First-principles data

With rVV10, we obtain for PbZnSe$_{2}$ (#156) an average volume per atom of 30.7 A^3/atom.

Calculations on MnS$_{2}$ (#205) with MACE-MPA-0 (machine-learned potential) yield an average volume per atom of 13.7 A^3/atom.

With LAK, we obtain for TaWGe (#156) a D(E) averaged from about 0.2 eV below to about 0.2 eV above E$_{F}$ of 0.431 states/eV per atom and a mean Fermi speed of 5.465 10⁵ m/s.

Calculations on CoB (Pnma) (at 10 GPa) with rSCAN yield a calculated band gap E$_{g}$ of 0.00 eV. Experiment gives CoB (Pnma) at ambient pressure a band gap of 0 eV (a metal, no gap).

With r²SCAN+SOC, we obtain for WRuN (#129) (+2.4% uniaxial strain along [100]) a D(E) averaged from about 0.2 eV below to about 0.2 eV above E$_{F}$ of 0.676 states/eV per atom and a uniaxial stress σ (positive in tension) of 10.93 GPa.

With r2SCAN, we obtain for HgMg$_{7}$Te$_{8}$ (#6) an E$_{f}$ of -0.95 eV/atom.

Calculations on NaBr$_{2}$F (#123) (at 1.5 GPa) with r²SCAN+D4 yield a calculated band gap E$_{g}$ of 0.61 eV.

Calculations on Sr$_{4}$As$_{2}$O (#139) with HSE06 yield a calculated band gap E$_{g}$ of 1.83 eV.

With LDA, we obtain for Y$_{3}$C$_{2}$Br (#164) (+1.5% biaxial strain in the (0001) plane, other dimensions held) an energy difference ΔE with respect to the unstrained lattice of 6.500 meV/atom and a mean in-plane normal stress in the tension-positive convention of 3.699 GPa.

With PBEsol, we obtain for CsTiICl$_{2}$ (#123) (-1.5% uniaxial strain along [100]) a D(E) averaged from about 0.2 eV below to about 0.2 eV above E$_{F}$ of 0.732 states/eV per atom, a degree of spin polarisation around E$_{F}$ of 99.99 %, a maximum local spin moment of 1.555 μB, an energy difference ΔE with respect to the unstrained lattice of 0.478 meV/atom and a uniaxial stress σ (positive in tension) of -0.419 GPa.

With PBE, we obtain for ZrTiGeSi$_{3}$ (#5) (-2% biaxial strain in the (001) plane) a D(E) averaged from about 0.2 eV below to about 0.2 eV above E$_{F}$ of 0.359 states/eV per atom, an energy difference ΔE with respect to the unstrained lattice of 12.02 meV/atom and a mean in-plane normal stress in the tension-positive convention of -6.314 GPa.

Calculations on MgCdZnO$_{3}$ (#156) (-2% biaxial strain in the (0001) plane) with PBEsol yield a m$_{h}$* (harmonic average over directions) of 1.026 m_0, an energy difference ΔE with respect to the unstrained lattice of 8.264 meV/atom and a mean in-plane normal stress in the tension-positive convention of -6.122 GPa.

Calculations on ScGaN$_{2}$ (#166) (+1% biaxial strain in the (0001) plane) with PBE yield a ⟨ε$_{∞}$⟩ of 8.958.

With PBE+U, we obtain for NaCaVF$_{6}$ (#163) a net magnetization of 0.22 μB per atom.

With LDA, we obtain for Ta$_{2}$MoGa (#225) an E$_{f}$ of 0.00 eV/atom.

Calculations on Pd (#225) with PBE yield an elastic Debye temperature θ$_{D}$ of 264.7 K. Measurements on it find a Debye temperature of 275 K (from elastic constants, elastic constants extrapolated to 0 K).

Calculations on zinc blende CuBr with LDA (remark: doubtful: it includes the strain energy of another functional's geometry) yield an E$_{f}$ of -0.43 eV/atom. In experiments on it, the formation enthalpy is -104.6 kJ/mol (298 K).

With PBE, we obtain for TaSiC$_{2}$ (#6) (+2% biaxial strain in the (001) plane) a D(E) averaged from about 0.4 eV below to about 0.4 eV above E$_{F}$ of 0.278 states/eV per atom.

With WC, we obtain for Sn$_{3}$As$_{2}$ (#224) (at 1.5 GPa) a calculated band gap E$_{g}$ of 0.00 eV.

Calculations on HfTiRuN$_{3}$ (#156) with PW91 yield a D(E) averaged from about 0.2 eV below to about 0.2 eV above E$_{F}$ of 0.454 states/eV per atom.

With LAK, we obtain for sarcopside-type Ni$_{3}$P$_{2}$O$_{8}$ (+3% uniaxial strain along [010], other dimensions held) a maximum local spin moment of 1.745 μB.

Calculations on rutile MnO$_{2}$ (-1.5% biaxial strain in the (001) plane, other dimensions held) with PBEsol yield a D(E) averaged from about 0.2 eV below to about 0.2 eV above E$_{F}$ of 0.253 states/eV per atom, a maximum local spin moment of 2.383 μB, an energy difference ΔE with respect to the unstrained lattice of 8.009 meV/atom and a mean in-plane normal stress in the tension-positive convention of -9.150 GPa. In experiments on unstrained MnO2 (rutile, P42/mnm), the ordered moment is 2.34 μB (for Mn, neutron scattering).

Calculations on Al$_{2}$SnO$_{5}$ (#63) with rigid-ion Morse (force field) yield an average volume per atom of 10.8 A^3/atom.

With GLLB-SC, we obtain for Ba$_{3}$SrZr$_{2}$O$_{8}$ (#38) (-1.5% uniaxial strain along [001]) (remark: doubtful) a m$_{h}$* (harmonic average over directions) of 2.035 m_0.

Calculations on Mg3Cd4O7 (R3m) with PBE yield an average volume per atom of 14.9 A^3/atom.

Calculations on InBN$_{2}$ (#160) with PBE yield a lattice constant a of 3.091 Å, a lattice parameter c of 15.61 Å, a density ρ of 5.923 g/cm3, a nearest-neighbor distance averaged over all atoms of 1.713 Å, a min. In–1NN distance of 2.086 Å and a maximum distance from In to its first-shell neighbors of 2.137 Å.

Calculations on a freestanding sheet of InTe (on the lattice of InSe) with HSE06@PBE yield a valence band maximum below the vacuum level of 5.10 eV.

With HSE06@PBE, we obtain for SnSi$_{5}$C$_{6}$ (#5) (at 10 GPa) a calculated direct band gap of 2.352 eV.

Calculations on LiCo$_{7}$O$_{8}$ (#166) with AM05 yield a maximum local spin moment of 2.470 μB.

With PBEsol, we obtain for Hf$_{2}$NbTiO$_{8}$ (#111) (+1.5% biaxial strain in the (001) plane, other dimensions held) (remark: doubtful: the cells may be in different spin or electronic states, so their differences needn't come from the stated change) a nearest-neighbor distance averaged over all atoms of 1.965 Å, a min. Ti–1NN distance of 1.879 Å and a maximum distance from Ti to its first-shell neighbors of 1.879 Å.

Calculations on zinc blende CdS with PBE yield a ΔE relative to the WZ phase of 1.03 meV/atom.

With PBEsol, we obtain for Ti$_{3}$MoSi$_{2}$C$_{6}$ (#5) (+1% biaxial strain in the (001) plane) an average volume per atom of 12.1 A^3/atom.